At the r2SCAN+U level, MnF3 (space group Cmcm, orthorhombic) shows a cell volume per atom of 12 A^3/atom. In the lab, MnF3 (C2/c) shows a volume of 12.55 Å³/atom (diffraction).
According to PBE, Mn2CoNiSb2 (space group P-4m2, tetragonal) has a cell volume per atom of 17 A^3/atom.
According to r2SCAN+D4, C5H10PN (space group Cm, monoclinic) has a cell volume per atom of 10 A^3/atom.
According to r2SCAN+rVV10, AgTcF7 (space group Pc) has a cell volume per atom of 14 A^3/atom.
According to r²SCAN, LiMn4As3 (space group I-4m2, tetragonal) has a cell volume per atom of 20 A^3/atom.
At the PBE level, CsRuP (space group P4/nmm, tetragonal) shows a cell volume per atom of 34 A^3/atom.
According to r²SCAN, BaZn2Ge2 (space group I4/mmm, tetragonal) has a cell volume per atom of 22 A^3/atom.
According to r²SCAN, NaBa2Ag6 (space group P6/mmm) has a cell volume per atom of 27 A^3/atom.